Computed values

Crystal & Space group & Case & Theory & Result \\
\hline
Pd₅Ni(102) slab & No. 123 & - & r²SCAN & surface energy γ 1.7 J/m² \\
Cu₁₆SiB₁₅NSe₃₁ & No. 1 & - & r2SCANh & atomic volume 17 Å^3/atom \\
Ir₄Ba₁₂K(301) slab & No. 204 & - & r2SCAN+rVV10 & surface energy γ 0.4 J/m² \\
MoSr₃O₆ & No. 148 & - & DD-r2SCANH with spin-orbit coupling & minimum direct energy gap less the fundamental gap with the dielectric-dependent hybrid DD-r²SCANH 0.00 eV \\
Al4C2SeS & I-4 & - & r²SCAN & atomic volume 16 Å^3/atom \\
CdCa₄O₅ & No. 166 & - & r2SCAN+rVV10 & rigidity modulus 74 GPa; Young's modulus 186 GPa \\
Mo₅Nb₇In₄O₂₄ & No. 38 & - & r²SCAN & theoretical density 5.44 g/cm³; formation energy ΔEcp relative to the most competing phases 126 meV/atom; energy of cohesion 5.95 eV atom⁻¹; D(EF) 0.11 per eV per atom \\
Tl2Zn3Se4 & Ibam & - & r²SCAN & rigidity modulus 12 GPa; Young's modulus 32 GPa \\
Sc3AsSe3 & Pm-3m & - & r2SCAN+rVV10 & theoretical density 4.73 g/cm³; formation energy ΔEcp relative to the most competing phases 106 meV/atom; energy of cohesion 5.17 eV atom⁻¹ \\
TaIn₂ScO₆ & No. 149 & - & r²SCAN & rigidity modulus 34 GPa; Young's modulus 93 GPa \\
NaAlSe2 & I4/mcm & (110) surface & r²SCAN & ionization energy 4.4 eV \\
CdSiF₆ & No. 148 & - & a hybrid's calculation of manganese's light (HSE06 ΔSCF on r2SCAN+U's structure, scaled to measurement) & photon energy of Mn(II) emission 2.4 eV \\
HfNi6Pt4ZnAl8 & I4/mmm & - & GGA-PBEsol & B0 188 GPa \\
Nb₅La₆SiO₂₄ & No. 2 & - & r²SCAN & atomic volume 14 Å^3/atom \\
K2ZnZrSe3S & Cm & - & r²SCAN & B0 39 GPa \\
AgY₄Na₃Se₆S₂ & No. 10 & - & r²SCAN & rigidity modulus 25 GPa; Young's modulus 63 GPa \\
TlCoWTa & No. 139 & - & r²SCAN & magnetic moment per atom 0.0 μB per atom \\
BiY₂NaS₂ & No. 164 & - & r²SCAN & heat of formation -1.8 eV atom⁻¹ \\
MoTeS & No. 58 & - & r2SCAN+rVV10 & heat of formation -0.6 eV atom⁻¹ \\
Ti₆Sc₁₃CsSe₁₀S₂₂ & No. 10 & - & GGA-PBEsol & calculated Eg (direct) 0.42 eV \\
Al₁₁Ir₇Os₃(100) slab & No. 65 & - & r²SCAN & r2SCAN-calculated adsorption energy E_ads for CO -0.87 eV \\
Pd₇Co & No. 139 & - & r²SCAN & maximum local magnetic moment 2.36 μ_B; saturation magnetization 0.44 T; magnitude of the spin polarisation P at the Fermi energy 51 %; E(lowest non-FM order) − E(FM) 47 meV per magnetic atom \\
AlZnPt₂(102) slab & No. 123 & slab: large & RPBE & DFT-RPBE adsorption energy E_ads of C 3.64 eV; DFT-RPBE adsorption energy E_ads of O -0.06 eV; DFT-RPBE ΔΔE_ads(C − O) 3.71 eV \\
HfPbBa₂O₆ & No. 148 & - & r²SCAN & atomic volume 15 Å^3/atom \\